First-principles data

NaCr3N (P-4m2) by GGA-PBEsol → magnetic moment 0.00 Bohr magnetons per atom
Ga4InAlAs6 (Cm), biaxial ε_∥ = +3.6%, (001) plane by MACE-MPA-0 (machine-learned potential) → E_strained − E_unstrained 23.82 meV per atom, mean in-plane normal stress in the tension-positive convention 4.023 GPa
GaAl2ScO6 (R3) by MACE-MPA-0 (machine-learned potential) (remark: without LO-TO splitting) → maximum zone-center phonon frequency (no LO-TO splitting) 674 cm^-1
Al2PAs (R3m), +1% biaxial strain in the (0001) plane by SevenNet-l3i5 (machine-learned potential) → E_strained − E_unstrained 2.166 meV per atom, mean in-plane normal stress in the tension-positive convention 1.576 GPa
FeCo3 (P-6m2) by RPBE → electronic density of states near the Fermi level (within about 0.2 eV) 1.042 states/eV per atom, mean carrier speed at the Fermi energy 2.561 10⁵ m/s, spin polarization near the Fermi level -64.38 %, maximum local spin moment 2.471 μ_B
Zn6S2Se3Te (Cm), uniaxial strain ∥ [010]: -3.6%, transverse dimensions constant by Stillinger-Weber (force field) → E_strained − E_unstrained 13.36 meV per atom, uniaxial stress σ (positive in tension) -5.463 GPa
C3Si2 (R3m) by MACE-MPA-0 (machine-learned potential) → lowest zone-centre optic mode frequency (negative when imaginary) 140.4 cm^-1
Ta2O5 (I4/mmm) by PET-MAD-S 1.6 (machine-learned potential) → mean atomic volume 18.7 Å^3/atom; vs experiment: Ta2O5 (Pmmm): volume 12.73 Å³/atom (diffraction)
SnGeSeTe, freestanding sheet by DFT-LDA → computed lowest direct bandgap 0.732 eV
CuAsF4 (R-3m) by r2SCAN meta-GGA (remark: doubtful) → harmonic average of the effective mass of holes over crystal directions 5.130 m_e
MoGeC2 (P3m1) by GGA-PBEsol → mean atomic volume 12.3 Å^3/atom
MoVN2 (P-6m2), biaxial ε_∥ = +2%, (0001) plane by GGA-PBE → computed band-gap energy 0.00 eV
Cd2SnSe2Te (P3m1) by GGA-PBEsol → unit-cell edge length a 4.150 Å, lattice parameter c 10.09 Å, theoretical density 6.942 g cm⁻³, mean nearest-neighbour (NN) spacing 2.884 Å, shortest bond length from Se to its first coordination sphere 2.834 Å, maximum first-shell Se–neighbour separation r_max 2.962 Å
MoGeSi (I4mm), biaxial ε_∥ = +1%, (001) plane by r2SCAN meta-GGA (remark: doubtful) → electronic density of states near the Fermi level (within about 0.2 eV) 0.081 states/eV per atom
PtIn (Pm-3m), in the InRh lattice by GGA-PBE → electronic density of states near the Fermi level (within about 0.2 eV) 0.327 states/eV per atom, mean carrier speed at the Fermi energy 10.69 10⁵ m/s
As, freestanding sheet, uniaxial ΔL/L_0 = +2% along the in-plane direction orthogonal to a shortest lattice vector by revTPSS → conduction band minimum below the vacuum level 3.77 eV
Sn2GeSe6 (P-31m), under 4.5 GPa by PBE+D3(BJ) → relative volume change -10.57 %
ZrGeSi4N8 (Pm), +1% uniaxial strain along [001] by GGA-PBE → E_strained − E_unstrained 0.666 meV per atom, uniaxial stress σ (positive in tension) 1.811 GPa
wurtzite AlN (P6_3mc), uniaxial [11-20] strain of +1.6% by HSE06@PBE → computed band-gap energy 5.41 eV; vs experiment: unstrained AlN (wurtzite, P63mc): band gap 6.2 eV (298 K)
AlGaInSb3 (P3m1) by GGA-PBE (remark: doubtful) → G_VRH 18.15 GPa, isotropic Young's modulus in the Voigt–Reuss–Hill (VRH) scheme 47.71 GPa, C11 66.25 GPa, C12 40.16 GPa, C13 21.81 GPa, C33 84.66 GPa
In2TeSe (Cm) by r²SCANh → computed lowest direct bandgap 1.316 eV
VTaSi2 (Pmmm) by DFT-LDA → unit-cell edge length a 3.353 Å, b-axis lattice constant 3.767 Å, lattice parameter c 4.388 Å, theoretical density 8.632 g cm⁻³, mean nearest-neighbour (NN) spacing 2.521 Å, shortest bond length from V to its first coordination sphere 2.521 Å
ZnMgO2 (P3m1), biaxial ε_∥ = +2.4%, (0001) plane by GGA-PBE (remark: without LO-TO splitting) → maximum zone-center phonon frequency (no LO-TO splitting) 496 cm^-1
Co3Ge2 (P-6m2), uniaxial [0001] strain of -1.5% by CHGNet 0.3.0 (machine-learned potential) → E_strained − E_unstrained 1.928 meV per atom, uniaxial stress σ (positive in tension) -3.338 GPa
Hf2N2O (I4/mmm) by r2SCAN meta-GGA (remark: doubtful) → harmonic average of the effective mass of holes over crystal directions 0.567 m_e
In6P5As (P-4m2) by GFN1-xTB (tight binding) → bulk modulus B_0 65 GPa
Ta2CSi (R-3m) by PET-OMAD-S (machine-learned potential) → mean atomic volume 13.7 Å^3/atom
VCdO3 (Cmmm) by r2SCAN meta-GGA → maximum local spin moment 1.076 μ_B, energy difference ΔE with respect to the Cmcm phase 329.2 meV per atom
SnGe2Se2Te (P3m1) by GGA-PBE → unit-cell edge length a 4.147 Å, lattice parameter c 10.71 Å, theoretical density 5.722 g cm⁻³, mean nearest-neighbour (NN) spacing 2.802 Å, shortest bond length from Te to its first coordination sphere 2.842 Å, maximum first-shell Te–neighbour separation r_max 2.842 Å
Ga2SeS, freestanding sheet by GGA-PBE (remark: doubtful) → ionization energy 6.14 eV
SiGe (Imm2) by GGA-PBEsol → electron effective mass 0.25 m_e
Pb2Pd3S2 (R-3m) by DFT-LDA → E_f -0.51 eV/atom